Calculated properties

Crystal  Space group  Case  expt.  Theory  Remark  Result
TaNb2N3  P-3m1, trigonal  at 5 GPa  -  GGA-PBE  -  mean atomic volume 10.6 Å³/atom
VMoTe2  P-3m1  -  -  r²SCAN  doubtful  mean density of states in a window of roughly ±0.2 eV centred on E_F 0.575 states/eV per atom; average v_F 2.628 10⁵ m/s; spin polarization near the Fermi level 98.48 %; maximum local spin moment 2.122 μ_B
InGa2N3  Cm, monoclinic  -  -  PET-OMat-S (machine-learned potential)  -  mean atomic volume 13.1 Å³/atom
Ag3NbSe4  Ima2  -  -  r²SCAN  doubtful: it includes the strain energy of another functional's geometry  total energy with respect to the P-43m-ordered phase 198.7 meV per atom
BN  -  2D slab  -  rSCAN  -  E_vac − E_CBM 0.88 eV
quartz (SiO2)  P3_221, trigonal  -  SiO2 (P42/mnm): optical gap 8.75 eV (single crystal, 290 K, optical absorption threshold)  GGA-PBEsol  -  calculated smallest direct gap 5.931 eV
SnSrTi2O6  Fm-3m, cubic  -  -  SevenNet-0 (machine-learned potential)  -  incompressibility 168 GPa
GeSiP2  P3m1  at 0.5 GPa  -  GLLB-SC  -  calculated energy band gap 1.58 eV
Pb2SbNbO6  Amm2, orthorhombic  +2.4% biaxial strain in the (001) plane, other dimensions held  -  SevenNet-0 (machine-learned potential)  -  total energy per atom referenced to zero strain 10.71 meV per atom; mean in-plane normal stress in the tension-positive convention 4.060 GPa
ordered Sn0.5Si0.5Se2  C2, monoclinic  -  -  HSE  -  calculated smallest direct gap 1.878 eV
2H-SnS2  P-3m1  +0.5% uniaxial strain along [1-100]  -  PBE+D3(BJ)  -  mean atomic volume 22.6 Å³/atom
ordered W0.75Mo0.25C  Amm2, orthorhombic  +2.25% uniaxial strain along [100]  -  PW91  -  calculated energy band gap 0.00 eV
Sr2Mn2ZnBi3  I4mm, tetragonal  -  -  GGA-PBEsol  -  mean atomic volume 27.4 Å³/atom
SnSTe  P-6m2  -  -  LDA  -  mean density of states in a window of roughly ±0.2 eV centred on E_F 0.442 states/eV per atom
HfSTe  -  2D slab, -0.5% biaxial strain in its plane  -  MACE-MPA-0 (machine-learned potential)  without LO-TO splitting  highest-frequency Γ mode without LO–TO splitting 268 1/cm
ordered GaP0.4As0.4Sb0.2  R3m, rhombohedral  -  -  GFN1-xTB (tight binding)  -  incompressibility 61 GPa
Ga7Te10  R32, rhombohedral  -  -  rSCAN  -  calculated energy band gap 1.14 eV
LiAgP2S6  C2, monoclinic  -1% biaxial strain in the (010) plane  -  GLLB-SC  doubtful  hole eff. mass (directional harmonic avg.) 1.018 m₀
BaSiO3  Amm2, orthorhombic  -2% biaxial strain in the (001) plane  -  MACE-MPA-0 (machine-learned potential)  -  total energy per atom referenced to zero strain 8.629 meV per atom; mean in-plane normal stress in the tension-positive convention -5.056 GPa
tetragonal AgInS2  -  -1% biaxial strain in the (110) plane  -  GGA-PBEsol  without LO-TO splitting  highest-frequency Γ mode without LO–TO splitting 316 1/cm
Sc5YN6  P2/m, monoclinic  -  -  SevenNet-l3i5+D3(BJ) (machine-learned potential)  -  shear modulus (VRH average) 138.3 GPa; E_Hill 336.5 GPa
Ta2NbVO10  Pm, monoclinic  -  -  GGA-PBE  -  formation energy per atom -2.64 eV/atom
In2TeP  Imma, orthorhombic  at 4 GPa  -  LDA  -  mean atomic volume 23.4 Å³/atom
MgI2  R-3m, rhombohedral  -0.8% biaxial strain in the (0001) plane  -  PBE+D3(BJ)  -  lowest optical phonon frequency at Γ (imaginary shown as negative) 65.30 1/cm